Task: estimate the HSEsol result for a (010) film of yttrium scandium indium nitride (YScInN3) (about 7 Å thick (on the ordered crystal's own axes), with Bi for the outermost Y).
Answer: electron affinity 2.91 eV

Task: estimate the DFT-LDA result for a sheet of Sn2S3Se (Pmc21) (2 layers) (remark: doubtful).
Answer: ionization energy 6.33 eV

Q: What does HSE06@PBE give for a (11-20) slab of trigonal magnesium zinc oxide (MgZnO2) (P3m1, No. 156) (8.2 Å film)?
A: The calculated band gap is 3.79 eV.
Experimentally, MgZnO2 (alloy, P63mc) has a band gap of 4.5 eV (film).

Q: What does HSE03 give for the (100) surface of Mg4CdS5 (I-4m2) (4.0 Å film)?
A: The calculated band gap is 3.72 eV.

Task: estimate the DFT (PBE) result for orthorhombic calcium copper oxide (CaCu2O3) (Pmmn, No. 59).
Answer: density of states within about 0.4 eV of the Fermi level 0.299 states/eV per atom

Task: estimate the DFT (PBEsol) result for the (111) surface of simple cubic Ge (Pm-3m) (4.6 Å film).
Answer: surface energy 0.79 J/m²
Measurements on Ge (Fd-3m) find a surface energy of 1.06 J/m² ((111) face, specific surface energy of cleavage plane, near liquid nitrogen temperature).

Q: What does r2SCAN meta-GGA give for orthorhombic LaCo4Ni intermetallic (Cmmm, No. 65) (remark: doubtful: it includes the strain energy of another functional's geometry)?
A: The energy of mixing from LaNi5 and LaCo5 in the P6/mmm structure is -26.00 meV/atom.

Q: What does DFT (PBE) give for the (110) surface of InGa2P3 (Cmc21) (7.8 Å film)?
A: The mean distance to the nearest neighbour is 2.366 Å, the distance between the film's outermost nuclei is 7.294 Å and the shortest distance between two atoms is 2.290 Å.

Q: What does HSEsol give for a sheet of Si2AsP?
A: The calculated band gap is 2.34 eV.

Task: estimate the DFT (PBEsol) result for orthorhombic hafnium zirconium nitride (HfZrN2) (Pmmn, No. 59) (remark: without LO-TO splitting).
Answer: highest zone-center phonon 654 cm⁻¹

Task: estimate the DFT (PBE) result for a (11-20) slab of hexagonal YAuZn4 intermetallic (P6/mmm, No. 191) (6.6 Å film).
Answer: mean distance to the nearest neighbour 2.727 Å, distance between the film's outermost nuclei 4.670 Å and shortest distance between two atoms 2.605 Å

Task: estimate the DFT (PBE) result for tetragonal magnesium cadmium zinc oxide (Mg2CdZnO4) (P4/mmm, No. 123).
Answer: lattice constant a 4.455 Å and lattice constant c 4.456 Å